Within PBEsol+DMFT at 600 K, paramagnetic, ordered K0.5Li0.5NiO2 (P2_1/c, no. 14) (double counting: following, kelvin: 600) is found to have a maximum persistent local magnetic moment along one axis in the paramagnetic state (DMFT) of 1.0 μB and a largest equal-time local moment along one axis in DMFT of 1.38 μB.
Within GGA-PBEsol, SiO2 (silica) (I-4m2, no. 119) is found to have a density of 1.58 g/cm³. Experimentally, SiO2 (hexagonal) has a density of 2650 kg/m³ (298 K).
Within r2SCAN+rVV10, Zn(OCN)2 (P-3m1, no. 164) is found to have a calculated band gap of 4.4 eV.
Ag2ScCrO4 (R-3m, no. 166) was studied in r2SCAN+U, where its volume per atom equals 13 Å³ per atom.
Within HSE, Li2TeBr6 (P-31m, no. 162) is found to have a calculated minimum direct energy gap of 2.89 eV.
Within HSEsol, BaAg2Se2 (I4/mmm, no. 139) is found to have a total magnetic moment per atom of 0.0 μB/atom.
KSnBi (P63mc) was studied in r2SCAN+rVV10, where its rigidity modulus equals 11 GPa and its elastic modulus equals 29 GPa.
Co3(BO3)2 (cobalt orthoborate) (R3c, no. 161) was studied in r2SCAN+U, where its volume per atom equals 11 Å³ per atom. As measured, Co3(BO3)2 (Pnnm) has a volume of 9.49 Å³/atom (diffraction).
NiBeB (Pnma, no. 62) was studied in r²SCAN, where its density equals 5.63 g/cm³, its cohesive energy of the solid equals 5.03 eV per atom and its N(EF) equals 0.387 per eV per atom.
Within GGA-PBE, Ba3Au2As2 (Immm, no. 71) is found to have a heat of formation of -0.9 eV per atom.
GdAuS2 (C2/m) was studied in r²SCAN, where its largest atomic magnetic moment equals 6.96 μB, its saturation magnetisation μ_0M_s equals 0.00 T and its energetic preference for ferromagnetism over the lowest-lying alternative ordering equals -3 meV per magnetic atom.
Within GGA-PBE, Nd3CoNi2Ga3 (P-6, no. 174) (remark: 4f moments left out) is found to have a total magnetic moment per atom of 0.0 μB/atom.
Within HSE, Ac2ZnZrO6 (R-3, no. 148) is found to have a calculated minimum direct energy gap of 5.98 eV and a density of 8.49 g/cm³.
Within r²SCAN, Mg2ZnN2 (P-4m2, no. 115) is found to have a calculated band gap of 1.3 eV.
BaH(NH2) (C2/m, no. 12) was studied in r²SCAN, where its volume per atom equals 15 Å³ per atom.
UTaN2 (P-6m2, no. 187) was studied in r²SCAN, where its heat of formation equals -1.4 eV per atom.